Computed values

[LDA] W3ReSe8 [P-6m2], +0.8% uniaxial strain along [11-20]: theoretical bandgap = 0.00 eV
[HSE06@PBE] As2S3, sheet: theoretical bandgap = 2.85 eV
[revPBE+D3(BJ)] NaSbSSe [R3m]: theoretical bandgap = 0.88 eV
[GW (G0W0@PBE)] wurtzite boron nitride, +2.4% (0001) biaxial strain, out-of-plane dimension fixed: theoretical bandgap = 6.90 eV [measured: unstrained BN (hexagonal layered, P63/mmc): band gap = 6.08 eV (two-photon excitation spectroscopy)]
[GGA-PBE] InGaAl₂O₆ [R3]: theoretical bandgap = 3.01 eV
[HSE06@PBE] SnMgO₂ [P4mm], at p = 4 GPa: theoretical bandgap = 1.68 eV
[GFN1-xTB (tight binding)] W₃ZrSe₈ [Pmm2], +1% [001] uniaxial strain, lateral dimensions fixed: theoretical bandgap = 0.00 eV
[HSE06@PBE] zinc selenide, biaxial ε∥ = -2.25%, (110) plane: theoretical bandgap = 2.36 eV [measured: ZnSe (F-43m): band gap = 2.7 eV (p-type)]
[HSE] magnesium tin nitride [P3m1]: theoretical bandgap = 0.63 eV [measured: MgSnN2 (alloy, Fm-3m): band gap = 2.3 eV]
[HSE06@PBE] demicheleite-(Br) (bismuth sulfobromide), biaxial ε∥ = -3%, (100) plane: theoretical bandgap = 2.48 eV [measured: unstrained BiSBr (SbSI type, Pnma): band gap = 1.88 eV]
[GGA-PBE] HfZrO4 [P21/c], +3.38% shear strain between [001] and [010]: theoretical bandgap = 3.70 eV
[HSE] BaFe₂TiO₆ [R3]: theoretical bandgap = 3.06 eV
[HSE] bismuth triiodide, freestanding sheet: theoretical bandgap = 3.27 eV
[PBEsol0] tetragonal lead titanate: theoretical bandgap = 3.63 eV
[GGA-PBEsol] MoReSe₄ [P-6m2]: theoretical bandgap = 0.00 eV
[PBE0@PBE] silica [P3₂21], at p = 9 GPa: theoretical bandgap = 8.89 eV [measured: SiO2 (quartz, P3121) at ambient pressure: band gap = 9.0 eV (approximate)]
[r²SCAN] CuNb [Pm-3m]: theoretical bandgap = 0.00 eV
[GGA-PBE] MnPdCo2 [P4mm]: theoretical bandgap = 0.00 eV
[GGA-PBE] Ag₂PdSn [Pm], uniaxial strain ∥ [001]: -3%: theoretical bandgap = 0.00 eV
[WC] TiGe [F-43m]: theoretical bandgap = 0.21 eV
[GGA-PBE] berlinite aluminum phosphate [P3₁21]: theoretical bandgap = 5.61 eV [measured: AlPO4 (phase not stated): optical gap = 8.1 eV]
[PW91] hexagonal FeSe [P63/mmc]: theoretical bandgap = 0.00 eV
[HSE03] LaOBiSe₂ [P4/nmm], at the lattice parameters of LaOBiS₂: theoretical bandgap = 0.64 eV
[HSE] SiSn [R-3m]: theoretical bandgap = 0.97 eV
[HSE06@PBE] zincblende gallium nitride [F-43m]: theoretical bandgap = 2.75 eV [measured: band gap = 3.3 eV (cubic)]
[LAK] Zr₅C₂As₃ [R-3m]: theoretical bandgap = 0.00 eV
[PBE0@PBE] GeZrO4 [Cmmm], +2% uniaxial strain along [010]: theoretical bandgap = 3.98 eV
[GGA-PBEsol] AuPb₂Ga₂ [Aea2]: theoretical bandgap = 0.00 eV
[WC] IrCo3GeSi3 [R3], at 5 GPa: theoretical bandgap = 0.00 eV
[GFN1-xTB (tight binding)] Mo4S5Se3 [P3m1], +2.4% biaxial strain in the (0001) plane (remark: doubtful: it relaxed to a cell whose proportions differ from the given one's by over 8%): theoretical bandgap = 0.03 eV
[rSCAN] hafnium titanate [I-4m2]: theoretical bandgap = 2.66 eV [measured: HfTiO4 (orthorhombic, Pbcn): optical gap = 3.42 eV (film, annealed, indirect allowed transition, XPS Hf:Ti 0.38:0.62, optical absorption)]
[HSEsol] Pb₂SnTiO₆ [P4mm], biaxial ε∥ = +2%, (001) plane: theoretical bandgap = 3.43 eV